First-principles data

Task: estimate the PBEsol+D3(BJ) result for AlSb (-1% [110] uniaxial strain).
Answer: energy difference ΔE with respect to the unstrained lattice 0.711 meV per atom and uniaxial stress σ (positive in tension) -0.813 GPa

Task: estimate the rVV10 result for SnZr3STe7 (P3m1) (-3.6% biaxial strain in the (0001) plane, other dimensions held) (remark: without LO-TO splitting).
Answer: maximum zone-center phonon frequency (no LO-TO splitting) 272 cm-1

Task: estimate the HSE06 result for SrZnAs (C2/m, monoclinic).
Answer: heat of formation -0.86 eV per atom

Task: estimate the PET-OMAD-S (machine-learned potential) result for InGaAlN3 (P3m1, trigonal).
Answer: V/N 12.4 Å³ per atom

Task: estimate the PBEsol result for Mg2Ag2Ga2Se3S3 (P1, triclinic).
Answer: hole effective mass (harmonic mean over directions) 0.902 m_0, shear modulus (VRH average) 16.57 GPa, Hill-averaged Young's modulus 45.45 GPa, max. Γ phonon freq. (computed cell) 380.8 cm-1, energy relative to the composition-weighted average of MgAgGaSe3 and MgAgGaS3 in their Cm forms 4.235 meV per atom and Voigt-Reuss-Hill Poisson ratio ν_VRH 0.371

Task: estimate the r2SCAN result for W2Rh3Zn (P4/mmm, tetragonal).
Answer: bulk resistivity × MFP, c direction 10.66 10⁻¹⁶ Ω m²

Task: estimate the PBEsol result for Mn2Sb (P4/nmm, tetragonal) (remark: not the ground state).
Answer: lowest zone-center optical phonon frequency (negative if imaginary) 84.24 cm-1

Task: estimate the PBEsol result for RhCuAl2 (P4/mmm, tetragonal).
Answer: ρ(300 K) 13.5 micro-ohm cm

Task: estimate the r2SCAN0 result for FrInO2 (I-42d).
Answer: V/N 21.6 Å³ per atom

Task: estimate the HSE06 result for Nb7Ge (Pm-3, cubic).
Answer: lowest zone-center optical phonon frequency (negative if imaginary) 120.0 cm-1

Q: What does r2SCAN give for PbTa2O6 (P4/mmm, tetragonal) (+1.5% [001] uniaxial strain)?
A: The unit-cell edge length a is 3.930 Å, the unit-cell parameter c is 8.130 Å, the density is 8.795 g/cm3, the mean distance to the closest neighbouring atom is 2.063 Å, the minimum first-shell coordination distance d_min of Pb is 2.768 Å and the longest Pb–neighbour distance in the first coordination sphere is 2.779 Å.

Q: What does r2SCAN give for Ta3Ru (Immm, orthorhombic)?
A: The λ_ep is 0.279 and the average distance an electron travels between collisions at 300 K is 12.23 nm.

Task: estimate the r2SCAN+D4 result for MgCdSeS (Cc, monoclinic).
Answer: calculated bandgap energy 2.38 eV

Task: estimate the optPBE-vdW result for ZrAlSe (P4/nmm, tetragonal).
Answer: calculated bandgap energy 0.00 eV

Q: What does MACE-MPA-0 (machine-learned potential) give for YVOSe2 (C2/m, monoclinic) (pressure: 5 GPa)?
A: The V/N is 17.8 Å³ per atom.

Task: estimate the HISS result for wolframite-type MgMoO4 (P2/c) (-3.6% biaxial strain in the (001) plane).
Answer: calculated direct band gap 4.708 eV
In experiments on MgMoO4 (C2/m), the optical gap is 4.97 eV (the energy at which the edge's Urbach tails converge, from 100 to 500 K, by optical absorption, on a single crystal).

Task: estimate the PET-OMat-S (machine-learned potential) result for monoclinic Ba2BiTaO6 ((100)-plane biaxial strain: +2%).
Answer: V/N 16.7 Å³ per atom

Q: What does r2SCAN give for CaAlNO (Pmc21)?
A: The hole effective mass (harmonic mean over directions) is 1.222 m_0.

Q: What does r2SCAN give for CuF3 (P6_322, hexagonal) ((10-10)-plane biaxial strain: -2%)?
A: The unit-cell parameter c is 4.364 Å, the density is 4.814 g/cm3, the mean distance to the closest neighbouring atom is 1.865 Å, the minimum first-shell coordination distance d_min of F is 1.860 Å, the longest F–neighbour distance in the first coordination sphere is 1.883 Å and the lattice strain perpendicular to the (10-10) planes is 1.996 %.

Q: What does vdW-DF3-opt1 give for CaLaIrCu (Amm2, orthorhombic)?
A: The density of states within about 0.2 eV of the Fermi energy is 0.550 states/eV per atom and the average band velocity magnitude at E_F is 4.156 10⁵ m/s.

Task: estimate the HLE17 result for In2GaAl2P5 (I-4m2, tetragonal).
Answer: effective mass of electrons 0.16 m_0

Q: What does SevenNet-0 (machine-learned potential) give for LuScAu2O6 (P2/m, monoclinic)?
A: The shear modulus (VRH average) is 38.94 GPa, the Hill-averaged Young's modulus is 105.4 GPa, the Voigt-Reuss-Hill Poisson ratio ν_VRH is 0.354, the longitudinal wave velocity of the polycrystalline aggregate is 4.478 km s⁻¹, the speed of sound (shear waves, polycrystal) is 2.130 km s⁻¹ and the θ_D^el is 297.9 K.

Q: What does HSE06 give for Lu2HfO5 (C2/c, monoclinic)?
A: The heat of formation is -3.64 eV per atom.

Task: estimate the r2SCAN result for ZrTiNb2N4 (Pmmm) (on the lattice of ZrTiV2N4).
Answer: density of states within about 0.2 eV of the Fermi energy 0.406 states/eV per atom